Simulation summary

With PBE+D4, we obtain for ordered Mg0.75Zn0.25O (space group Pm-3m) (under an applied pressure of 10 GPa) a volume of 9 Å³ per atom.
Calculations on Cd2PdLi (space group Fm-3m) (under an applied pressure of 5 GPa) with PET-MAD-S 1.6 (machine-learned potential) yield a volume of 16 Å³ per atom.
With AM05, we obtain for SnHg2S2Te (space group Imm2) a volume of 24 Å³ per atom.
Calculations on ordered In0.5Al0.5Sb (space group P-4m2) (+1% [100] uniaxial strain) with GGA-PBEsol yield a volume of 32 Å³ per atom.
Calculations on monoclinic Nb6C5 (space group C2/m) with PET-OMAD-S (machine-learned potential) yield a volume of 12 Å³ per atom. Measurements on it find a volume of 12.00 Å³/atom (diffraction).
With GGA-PBE, we obtain for tetragonal platinum(II) sulfide (+1.5% isotropic strain within the (001) plane) a volume of 19 Å³ per atom. When unstrained PtS (P42/mmc) is measured, the volume is 18.36 Å³/atom (diffraction).
Calculations on Mn2Ir2O7 (space group Fd-3m) with PBE+U yield a volume of 11 Å³ per atom.
With GGA-PBEsol, we obtain for phenacite-type germanium nitride a volume of 12 Å³ per atom.
Calculations on PbSiCO (space group P3m1) with DFT-LDA yield a volume of 14 Å³ per atom.
Calculations on ordered Zr0.4Ti0.6N (space group R-3m) (under an applied pressure of 3 GPa) with GGA-PBEsol yield a volume of 10 Å³ per atom.
With PBE+D3(BJ), we obtain for zinc chloride (space group I-42d) a volume of 24 Å³ per atom. Experimentally, ZnCl2 (P21/c) has a volume of 25.10 Å³/atom (diffraction).
With GGA-PBEsol, we obtain for In5YN6 (space group P-3m1) a volume of 13 Å³ per atom.